Calculations on NbW2PdSi5 (Cm) with GGA-PBEsol yield a ΔH$_f$ of -0.3 eV atom⁻¹.
With HSE, we obtain for 2H-WSe2 (P63/mmc) a calculated electronic band gap of 1.4 eV. In experiments on it, the band gap is 1.2 eV (2H).
With GGA-PBEsol, we obtain for TlScSe$_2$ (R$\bar{3}$m) (-1.2% axial strain in the [0001] direction) a frequency of the lowest Γ-point optical mode (negative values denote imaginary frequencies) of 51.08 cm⁻¹.
Calculations on HfO2 (P42/nmc) with vdW-DF-C09 yield a calculated electronic band gap of 4.6 eV. In experiments on HfO2 (monoclinic, P21/c), the band gap is 6.0 eV (approximate).
Calculations on GaAu$_2$BC$_2$ (P$\bar{6}$m2) with GGA-PBEsol yield a calculated electronic band gap of 0.0 eV.
With GGA-PBE, we obtain for PbInSi (P6$_3$/mmc) (pressurized to 1.5 GPa) a volume of 24 A^3/atom.
Calculations on ordered Al$_{0.5}$Ga$_{0.5}$N (P3m1) with LDA (remark: doubtful: it includes the strain energy of another functional's geometry) yield a ΔH$_f$ of -1.2 eV atom⁻¹.
Calculations on orthorhombic tridymite (SiO$_2$) (C222$_1$) (biaxially strained by +0.75% in the (001) plane) with MACE-MPA-0 (machine-learned potential) yield an E$_{strained}$ − E$_{unstrained}$ of 0.359 meV atom⁻¹ and an avg. in-plane stress (+ = tension) of 0.470 GPa.
Calculations on MoSeTe (R3m) ([1$\bar{1}$00]–[0001] shear strain: +3%) with PBE+D3(BJ) yield a mean NN distance of 2.591 Å, a shortest Mo–neighbor distance in the first coordination shell of 2.532 Å and a longest Mo bond length in the first coordination shell of 2.717 Å.
With PW91, we obtain for Ta$_2$HfSi$_6$ (C222) a mean density of states in a window of roughly ±0.2 eV centred on E$_F$ of 0.214 states/eV per atom.
With GGA-PBEsol, we obtain for TiZr$_2$HfO$_8$ (I$\bar{4}$2m) (-1.5% axial strain in the [100] direction) a m$_h$* (harmonic average over directions) of 1.561 m_0, an E$_{strained}$ − E$_{unstrained}$ of 2.740 meV atom⁻¹ and a stress along the uniaxial loading direction (positive for tension) of -5.171 GPa.
With GGA-PBE, we obtain for Ni$_3$S$_2$ (R32) a ΔH$_f$ of -0.4 eV atom⁻¹. In the lab, it shows a formation enthalpy of -203 kJ/mol (trigonal, 298 K).
With GGA-PBEsol, we obtain for Mg$_2$GeSiO$_6$ (R3) a ΔH$_f$ of -2.6 eV atom⁻¹.
With revPBE+D3, we obtain for Ga2TeSe (R3m) (+2.25% uniaxial strain along [1-100]) a calculated electronic band gap of 0.3 eV. Measurements on GaTe0.5Se0.5 (alloy, monoclinic, C2/m) find a band gap of 1.8 eV (nanostructure, photoluminescence).
Calculations on ordered NiGe$_{0.25}$Si$_{0.75}$ (Pm) with MACE-MPA-0 (machine-learned potential) yield a G$_{VRH}$ of 70.27 GPa and a Young's modulus E in the Hill approximation of 183.4 GPa.
With r²SCAN, we obtain for AlIn$_2$N$_3$ (P$\bar{3}$m1) (pressurized to 2 GPa) a calculated minimum direct energy gap of 1.749 eV.
Calculations on Ti (P6/mmm) with GGA-PBE yield a frequency of the lowest Γ-point optical mode (negative values denote imaginary frequencies) of 136.0 cm⁻¹.
Calculations on Cd$_4$CaSrSb$_4$ (C2/m) with r²SCAN yield a length of lattice vector a of 17.53 Å, a b lattice parameter of 4.720 Å, a c lattice constant of 8.162 Å, a volumetric mass density of 5.912 g/cm³, a mean NN distance of 2.964 Å and an interaxial angle β in the conventional cell of 117.7 deg.
With rSCAN, we obtain for t-ZrO$_2$ (remark: doubtful: it includes the strain energy of another functional's geometry) a ΔH$_f$ of -3.8 eV atom⁻¹. Experiment gives ZrO2 (monoclinic, P21/c) a formation enthalpy of -258.5 kcal/mol (298 K).
With r²SCAN, we obtain for a 2D form of PtSnS$_2$Se$_2$ a length of lattice vector a of 3.690 Å, a b lattice parameter of 6.369 Å, a mean NN distance of 2.475 Å and a vertical height h between the lowest and highest atoms of 2.901 Å.
Calculations on Ga$_3$InSe$_3$S (P3m1) (+1% axial strain in the [0001] direction) with PBE+D3(BJ) (remark: doubtful) yield a direction-averaged optical dielectric constant of 7.527.
With r2SCAN+SOC, we obtain for SrGaAl2Si (P-3m1) a mean density of states in a window of roughly ±0.2 eV centred on E$_F$ of 0.294 states/eV per atom.
With GGA-PBEsol, we obtain for a sheet of Sn2ZrPtS4Se4 (+1.5% uniaxial strain in its plane, at right angles to a shortest lattice vector) an E$_{strained}$ − E$_{unstrained}$ of 1.812 meV atom⁻¹ and a uniaxial membrane stress (negative in compression) of 0.974 N/m.
Calculations on ordered Ge$_{0.875}$Si$_{0.125}$ (Cmm2) (biaxially strained by +2% in the (001) plane) with GFN1-xTB (tight binding) yield an E$_{strained}$ − E$_{unstrained}$ of 7.067 meV atom⁻¹ and an avg. in-plane stress (+ = tension) of 2.361 GPa.